Computed values

Crystal, Symmetry, Case, Theory, Remark, Result, observed
Nb, No. 229, -, PBE, -, volume per atom 18 Å3/atom, volume 18.07 Å³/atom (diffraction)
Nb2W5, No. 12, "(001) face, 10.5 Å film", PBE, doubtful: it includes the strain energy of another functional's geometry, E_surf 3.5 J m-2, -
WMoSe2Te2, No. 156, -, PBEsol, -, computed widest gap in the density of states around EF 0.543 eV; computed electronic gap between occupied and empty levels 0.543 eV, -
η-AuSn4, No. 68, -, PET-MAD-S 1.6 (machine-learned potential), -, E_form 0.0 eV per atom, "AuSn4 (η, PtSn4 type, Aea2): formation enthalpy -0.0819 eV/atom"
NaSrP, P-62m, -, MACE-MPA-0 (machine-learned potential), -, volume per atom 26 Å3/atom, -
ZrTiN2, P-6m2, "(11-20) surface, 6.1 Å film", PBEsol, -, electron work function 3.6 eV, -
HfWC, No. 156, -, PBEsol, -, a-axis lattice constant 3.093 angstrom; c lattice constant 4.988 angstrom; calculated density 15.04 g cm⁻³; mean distance to the closest neighbouring atom 2.172 angstrom; minimum atomic pair distance r_min 2.141 angstrom, -
2H β-GaSe, -, "two-dimensional crystal, 4 layers", PBE0@PBE, -, computed Eg^dir 2.539 eV, "bulk GaSe (P63/mmc): smallest direct gap 1.97 eV (powder, diffuse reflectance)"
monoclinic HfO2, P21/c, "(010) surface, 5.2 Å film", PBE, -, EA 1.4 eV, HfO2 (phase not stated): electron affinity 2.7 eV
GaBP2, No. 160, -, LAK, -, computed Eg^dir 1.829 eV, -
ReRu3, No. 194, "neutral rhenium-on-ruthenium antisite defect, 24-atom cell, Re-rich", PET-OMAD-S (machine-learned potential), -, defect formation enthalpy ΔHf 0.0 eV, -
VSe2, No. 164, under +1.5% of biaxial strain in the (0001) plane, PBE+D3(BJ), -, electronic DOS in a window of about ±0.4 eV centered on the Fermi energy 0.643 states/eV per atom; largest single-site spin moment (m_max) 0.587 μB, -
wurtzite GaAs, -, "(11-20) face, 12.0 Å film", PBEsol, -, EA 4.0 eV, GaAs (F-43m): electron affinity 4.07 eV (p-type)
Ca2SeTe, R-3m, "(11-20) surface, 4.4 Å film", PBE, -, EA 2.5 eV, -
2H-InAs, -, "(10-10) face, 3.7 Å film", HSE06+D3(BJ), -, computed electronic band gap 2.1 eV, "InAs (wurtzite, P63mc): band gap 0.44 eV (nanostructure, 300 K, polarized photocurrent spectroscopy)"
Hf2ZrNb2S10, No. 8, "two-dimensional crystal, 2 layers", r²SCAN+D3(BJ), doubtful, electronic DOS in a window of about ±0.2 eV centered on the Fermi energy 0.343 states/eV per atom, -